Computed values

formula  symmetry  case  measured  method  remark  result
Fe$_{2}$MgNb  Fm$\bar{3}$m, No. 225  -  -  PBEsol  -  computed E$_{g}$ 0.00 eV
HfGeSi2O8  I-4m2  -  -  PBEsol  -  harmonic mean of the directional hole effective masses 1.957 m0
OPb$_{2}$Ti$_{6}$  P$\bar{3}$m1, No. 164  -  -  PET-MAD-S 1.6 (machine-learned potential)  -  softest optical mode frequency at q = 0 (negative if unstable) 74.63 1/cm
Cs$_{2}$H$_{6}$MnNa  P$\bar{3}$m1, No. 164  +3% biaxial strain in the (0001) plane  -  B1WC  -  maximum site-projected spin moment 2.107 Bohr magnetons
Cl$_{6}$NiSb  R$\bar{3}$, No. 148  at 3 GPa  -  HSE06  -  net magnetization 0.12 Bohr magnetons per atom
Br$_{2}$Pt  Pa$\bar{3}$, No. 205  -  -  LDA  doubtful: the cell is unstable against strain in DFT  polycrystalline P-wave velocity 3.611 km/s; aggregate shear-wave velocity V$_{S}$ 1.174 km/s; Debye temperature from elastic wave velocities 143.5 K
Ba$_{2}$CdH$_{6}$  I4/mmm, No. 139  -  -  SevenNet-l3i5 (machine-learned potential)  without LO-TO splitting  highest Γ-point phonon frequency 1107 1/cm
Mn$_{6}$SnZn  P$\bar{6}$m2, No. 187  -  -  PET-OMat-S (machine-learned potential)  not the ground state  elastic constant C$_{44}$ 56.98 GPa; ν$_{VRH}$ 0.303; polycrystalline P-wave velocity 4.393 km/s; aggregate shear-wave velocity V$_{S}$ 2.337 km/s; Debye temperature from elastic wave velocities 328.9 K
Ga$_{5}$HfMn$_{2}$  I4/mmm, No. 139  spins alternating (101) planes  -  BEEF-vdW  doubtful: it includes the strain energy of another functional's geometry  total energy relative to the ferromagnetically initialized calculation 262.4 meV per Mn atom
Mn4PtPd2Ni3  P4mm  -  -  MACE-MPA-0 (machine-learned potential)  -  atomic volume 13.7 Å³ per atom
Fe5Co4Ni  P4/m  +3% shear strain between [100] and [001]  -  optPBE-vdW  -  density of electronic states g(E) within roughly 0.2 eV on either side of the Fermi level 0.995 states/eV per atom; spin polarisation of the electronic states near the Fermi level -72.32 %; maximum site-projected spin moment 2.663 Bohr magnetons
paramontroseite VO2  Pnma  -0.8% biaxial strain in the (010) plane  -  SOGGA11  -  net magnetization 0.33 Bohr magnetons per atom
Al$_{2}$MgSe$_{4}$  Ima2, No. 46  C2 order  -  SCAN  doubtful: it includes the strain energy of another functional's geometry  E − E(P$\bar{4}$2m ordering) 30.93 meV atom⁻¹
CsI$_{3}$Pb  Cmcm, No. 63  -  CsI3Pb (Pnma): volume = 44.51 Å³/atom (295 K, diffraction)  PET-OMAD-S (machine-learned potential)  -  atomic volume 44.0 Å³ per atom
Cu$_{4}$MgTi$_{3}$  R$\bar{3}$m, No. 166  -  -  EAM (force field)  -  atomic volume 15.5 Å³ per atom
SrCaSnP2  Cmc21  -  -  HSE06  -  computed lowest direct band-gap energy E$_{dir}$ 1.198 eV
CoCu$_{5}$Pd$_{3}$  Imm2, No. 44  -  -  PBEsol  -  net magnetization 0.24 Bohr magnetons per atom
Ru4ZnGa5  P4/mmm  -  -  r2SCAN+SOC  -  atomic volume 13.7 Å³ per atom
CrFe$_{2}$Rh  I$\bar{4}$m2, No. 119  -  -  PBEsol  doubtful  formation energy 0.01 eV per atom
CdPb$_{2}$SnTe$_{4}$  Imma, No. 74  Imma order with 46% unlike pairs  -  r2SCAN  -  atomic volume 32.4 Å³ per atom
BrHgI  Cmc2$_{1}$, No. 36  at 2 GPa  -  vdW-DF-C09  doubtful  atomic volume 29.6 Å³ per atom
Rh4Ni2In2BC  I4/mmm  -  -  r2SCAN  -  lattice constant a 5.795 angstrom; cell length c 7.754 angstrom; crystal density 9.967 g/cm3; avg. NN distance r$_{NN}$ 2.144 angstrom
InGaAlN3  Pmm2  Pmm2 order with 60% unlike pairs  -  MACE-MPA-0 (machine-learned potential)  -  atomic volume 12.5 Å³ per atom
C$_{5}$H$_{9}$NO$_{3}$S  P1, No. 1  -  -  HSE06+D3  doubtful  harmonic mean of the directional hole effective masses 3.113 m0